Simulation summary

ordered InAs<sub>0.25</sub>P<sub>0.75</sub> (space group I-42m, no. 121) was studied in HSE06, where its calculated band gap equals 1.10 eV.
Within DD-RSH-CAM with spin-orbit coupling, Ga2GeO5 (space group Pnnm) is found to have a calculated band gap of 6.46 eV.
Experimentally, ZnCu2SiS4 (Pmn21) has a band gap of 2.94 eV (orthorhombic, wurtzite-derived). orthorhombic ZnCu<sub>2</sub>SiS<sub>4</sub> was studied in an optimally tuned hybrid with spin-orbit coupling, where its calculated band gap equals 2.96 eV.
Within HSE06, NiLaB<sub>3</sub>O<sub>7</sub> (space group Cmme, no. 67) is found to have a calculated band gap of 5.11 eV.
tin selenide (SnSe<sub>3</sub>) (space group P2<sub>1</sub>/m, no. 11) was studied in rev-vdW-DF2, where its calculated band gap equals 0.00 eV.
ordered Mg<sub>0.5</sub>Hg<sub>0.5</sub>S (space group P-4m2, no. 115) was studied in HSE06, where its calculated band gap equals 2.08 eV.
Within r²SCAN+rVV10, copper cadmium aluminum telluride (CuCdAlTe<sub>3</sub>) (space group Cm, no. 8) is found to have a calculated band gap of 0.97 eV.
Zr3AgN (space group Pm-3m) was studied in HSE06, where its calculated band gap equals 0.00 eV.
Within r²SCAN, the Sc-Mg-Zn compound ScMg<sub>2</sub>Zn (space group F-43m, no. 216) is found to have a calculated band gap of 0.00 eV.
Within r²SCAN+rVV10, barium lanthanum oxide (Ba<sub>2</sub>La<sub>2</sub>O<sub>5</sub>) (space group Pnma, no. 62) is found to have a calculated band gap of 2.88 eV.
Within r²SCAN, palladium fluoride (PdF<sub>3</sub>) (space group P321, no. 150) is found to have a calculated band gap of 0.00 eV.
Within r²SCAN, the La-Mg-Ir compound La<sub>27</sub>MgIr<sub>17</sub> (space group P1, no. 1) is found to have a calculated band gap of 0.00 eV.
Within HSE06, Ag3AuTa12O32 (space group P222) is found to have a calculated band gap of 3.26 eV.
magnesium zirconium nitride (MgZrN<sub>2</sub>) (space group I4<sub>1</sub>/amd, no. 141) (start: r²SCAN) was studied in GW (G0W0 from r²SCAN), where its calculated band gap equals 1.60 eV.
Experimentally, NbLiO3 (R3c) has a band gap of 4.0 eV (approximate value). paraelectric NbLiO<sub>3</sub> (space group R-3c, no. 167) was studied in DD-r²SCANH with spin-orbit coupling, where its calculated band gap equals 4.40 eV.
Within r²SCAN, wolframite TaInO<sub>4</sub> (space group P2/c, no. 13) is found to have a calculated band gap of 4.24 eV.
Measurements on Sb2Se1.5S1.5 (alloy, Pnma) find a band gap of 1.33 eV (nanostructure, optical absorption). ordered Sb<sub>2</sub>Se<sub>1.5</sub>S<sub>1.5</sub> (space group Pmc2<sub>1</sub>, no. 26) (start: r²SCAN) was studied in GW (G0W0 from r²SCAN), where its calculated band gap equals 1.53 eV.
Dy2PbTe (space group I41/amd) was studied in r²SCAN+rVV10 (remark: 4f levels left out), where its calculated band gap equals 0.00 eV.
Mg3(BO3)2 (space group Pnnm) was studied in GW (G0W0 from r²SCAN), where its calculated band gap equals 8.93 eV.
IrSi<sub>7</sub>O<sub>16</sub> (space group C2, no. 5) was studied in r²SCAN0, where its calculated band gap equals 4.03 eV.
Within HSE06, Mg(IO3)2 (space group P3) is found to have a calculated band gap of 4.84 eV.
Within HSE06, ordered MoTe<sub>1.5</sub>Se<sub>0.5</sub> (space group P-6m2, no. 187) is found to have a calculated band gap of 0.52 eV.
Within HSE06, CrScTeO<sub>6</sub> (space group P-31c, no. 163) is found to have a calculated band gap of 4.20 eV.
Within r²SCAN+rVV10, NdBrF2 (space group R-3m) (remark: 4f levels left out) is found to have a calculated band gap of 5.51 eV.